First-principles data

With GGA-PBE, we obtain for monoclinic Pt$_{2}$PdNiGe$_{4}$ in No. 6 (at 1.5 GPa) a cell parameter a of 5.672 angstrom, a lattice parameter b of 3.646 angstrom, a lattice parameter c of 6.133 angstrom, a ρ of 11.07 g/cc, a mean NN distance of 2.462 angstrom and a distance from germanium to the closest atom in its first coordination shell of 2.432 angstrom.
With PET-OMat-S (machine-learned potential), we obtain for Zr5CN4 in I4/m a shear modulus (VRH average) of 141.6 GPa, an isotropic Young's modulus in the Voigt–Reuss–Hill (VRH) scheme of 353.4 GPa, a c$_{11}$ of 451.1 GPa, a c$_{12}$ of 134.8 GPa, a c$_{13}$ of 111.9 GPa and a c$_{33}$ of 483.4 GPa.
Calculations on TiSn3S8 in Cmmm (at 1.5 GPa) with optB88-vdW yield an atomic volume of 23 Å³/atom.
With r²SCAN+rVV10, we obtain for TaVMoO8 in P1 (P1 order with 100% unlike pairs) (remark: doubtful: the cells may differ in a second way, such as a distortion that only some of them made, so their differences needn't come from the stated change) an energy difference ΔE with respect to the Cm ordered configuration of 0.583 meV/atom.
Calculations on monoclinic Na$_{2}$H$_{3}$CO$_{4}$F in No. 11 ((010) biaxial strain, ε = +2%) with PBE+D3(BJ) yield an electron band mass of 0.59 m₀.
With GGA-PBEsol, we obtain for monoclinic BiInS$_{3}$ in No. 11 a cell parameter a of 6.537 angstrom, a lattice parameter b of 3.872 angstrom, a lattice parameter c of 9.790 angstrom, a ρ of 5.630 g/cc, a mean NN distance of 2.636 angstrom and an interaxial angle β in the conventional cell of 91.44 degrees.
Calculations on hexagonal NiSe in No. 194 with GGA-PBE yield a N(E) within ~0.2 eV of E$_{F}$ of 0.708 states/eV per atom.
With revTPSS, we obtain for NbO2 in I41/amd (remark: doubtful: it includes the strain energy of another functional's geometry) an E$_{f}$ of -2.5 eV/atom. As measured, NbO2 (I41/a) has a formation enthalpy of -796 kJ/mol (298 K, thermochemical tables).
With SevenNet-l3i5+D3(BJ) (machine-learned potential), we obtain for rhombohedral BiOF in No. 166 an E$_{f}$ of -1.9 eV/atom.
With GGA-PBE, we obtain for SrPbRu2O6 in I-42m (+2.4% biaxial strain in the (100) plane) an atomic volume of 13 Å³/atom.
With GGA-PBE, we obtain for Cr2HfGe2 in P2/c a cell parameter a of 5.196 angstrom, a lattice parameter b of 7.811 angstrom, a lattice parameter c of 7.510 angstrom and an interaxial angle β in the conventional cell of 90.10 degrees.
Calculations on a two-dimensional crystal of InGaS$_{2}$ (ε$_{biax}$ = -1.5% in plane) with HSE06@PBE (remark: doubtful) yield an electron affinity (EA) of 3.9 eV.